First-principles data

orthorhombic Pt3Pd3Ge2Si [Amm2] / DFT-r2SCAN / average volume per atom: 14.9 Å³ per atom
tetragonal Ba-Mn-Bi compound BaMn2Bi2 [I4/mmm], at 0.5 GPa / PBEsol+SOC / largest on-site spin moment: 3.864 μB / maximum absolute m_orb over all atomic sites: 0.096 μB; vs lab value: BaMn2Bi2 (ThCr2Si2-type, I4/mmm) at ambient pressure: ordered moment 3.83 μB (single crystal, for Mn, 4 K, single-crystal neutron diffraction)
trigonal Ti3Mo2Si3C8 [P3m1] / SCAN (remark: doubtful: it includes the strain energy of another functional's geometry) / formation energy per atom: 0.01 eV atom⁻¹
orthorhombic lead aluminum niobium oxide Pb2AlNbO6 [Pmm2] / DFT-PBEsol / average volume per atom: 12.2 Å³ per atom
monoclinic Au6As3Te2Se [Cm] / DFT-r2SCAN / Debye temperature ΘD from the average sound velocity: 144.7 K
Zr3InN [Pm-3m] / vdW-DF-cx (remark: without LO-TO splitting) / highest phonon wavenumber at q = 0 (without LO–TO splitting): 517 1/cm
orthorhombic Sc4OSe3 [Cmmm], with the lattice vectors of Sc4CSe3 / DFT-PBEsol (remark: doubtful) / electrical resistivity at 300 K: 112.4 μΩ-cm
monoclinic cesium potassium indium bromide Cs2KInBr4 [P2/m], at 1.5 GPa / DFT-HSE06 / calculated Eg: 3.59 eV
tetragonal lanthanum vanadate / MS2 / calculated Eg: 3.31 eV; vs lab value: LaVO4 (monoclinic monazite, P21/c): band gap 3.5 eV (powder)
tetragonal Mg-La-Al compound MgLa2Al7 [P-4m2] / DFT-HSE06 (remark: doubtful: it includes the strain energy of another functional's geometry) / formation energy per atom: -0.40 eV atom⁻¹
rhombohedral strontium magnesium bromide SrMgBr2 [R-3m] / DFT-HSE06 / effective mass of electrons: 0.33 m_e
Mg4ZnO5 [Immm], -3% biaxial strain in the (010) plane / rigid-ion Morse (force field) / average volume per atom: 9.1 Å³ per atom
trigonal Zn3Ga3Si2TaO14 [P321] / WC / calculated Eg: 2.68 eV
trigonal CaTlO6Cl [P312] / DFT-r2SCAN (remark: without LO-TO splitting) / highest phonon wavenumber at q = 0 (without LO–TO splitting): 670 1/cm
trigonal Ba2SrTiSn2O9 [P-3m1] / SevenNet-l3i5 (machine-learned potential) / average volume per atom: 13.9 Å³ per atom
rhombohedral magnesium molybdenum oxide Mg3MoO6 [R3] / DFT-PBEsol / formation energy per atom: -2.48 eV atom⁻¹
rhombohedral Ge4C [R3m] / GFN1-xTB (tight binding) / calculated Eg: 0.00 eV
monoclinic potassium calcium tin sulfide K2CaSn2S4 [C2/m] / DFT-r2SCAN / average volume per atom: 30.9 Å³ per atom
monoclinic calcium gallium bismuth antimonide Ca3Ga6BiSb2 [C2/m] / DFT-PBEsol / formation energy per atom: -0.40 eV atom⁻¹
hexagonal strontium copper silicide SrCu2Si [P6_3/mmc] / r2SCAN+SOC / average volume per atom: 19.5 Å³ per atom
hexagonal titanium gallium aluminum nitride Ti4GaAlN2 [P-6m2] / DFT-PBEsol / elastic constant C33: 305.4 GPa / elastic constant C44: 132.8 GPa / ν_VRH: 0.208 / isotropic aggregate VP: 8.047 km s⁻¹ / transverse sound velocity vt of the polycrystalline aggregate: 4.887 km s⁻¹ / Debye temperature ΘD from the average sound velocity: 687.9 K
monoclinic Ag2HgSiSe3Te [Cm], under biaxial strain of +1.5% in the (001) plane, other dimensions fixed / PET-OMat-S (machine-learned potential) / energy relative to the unstrained structure: 3.470 meV per atom / half-trace of the in-plane stress tensor (compression negative): 1.253 GPa
rhombohedral magnesium indium oxide Mg2In2O5 [R3m], -1.5% uniaxial deformation along [0001] / PET-MAD-S 1.6 (machine-learned potential) / energy relative to the unstrained structure: 1.629 meV per atom / uniaxial normal stress (compression negative): -2.669 GPa
wurtzite boron phosphide [P6_3mc], +1.5% (10-10) biaxial strain / r2SCAN+D3(BJ) / average volume per atom: 11.8 Å³ per atom; vs lab value: unstrained BP (F-43m): volume 11.77 Å³/atom (diffraction)
monoclinic Rb2BiSbO4 [C2] / DFT-r2SCAN / average volume per atom: 21.2 Å³ per atom
Ba2Ge [Fm-3m] / PET-OMAD-S (machine-learned potential) / average volume per atom: 41.3 Å³ per atom; vs lab value: Ba2Ge (Pnma): volume 38.42 Å³/atom (diffraction)
monoclinic ordered Al0.5Sc0.5N [C2/m] / DFT-HSE06 / calculated Eg: 1.91 eV
orthorhombic tantalum tungsten germanide TaW2Ge6 [C222] / PET-OMat-S (machine-learned potential) / average volume per atom: 15.8 Å³ per atom
In3AlP4 [R3m], +1.5% shear strain between [11-20] and [0001] / GFN1-xTB (tight binding) / energy relative to the unstrained structure: 0.422 meV per atom / shearing stress (τ): 0.360 GPa
monoclinic ordered Ge0.5Sn0.5O2 [P2_1/c] / DFT-r2SCAN / average distance from the Sn site to its 6 nearest neighbors: 2.047 Å
tetragonal cesium calcium thallium fluoride CsCaTlF4 [I4mm] / PET-MAD-S 1.6 (machine-learned potential) / formation energy per atom: -3.19 eV atom⁻¹
cubic magnesium zirconium oxide Mg6ZrO8 [Fm-3m] / vdW-DF2 / formation energy per atom: -3.16 eV atom⁻¹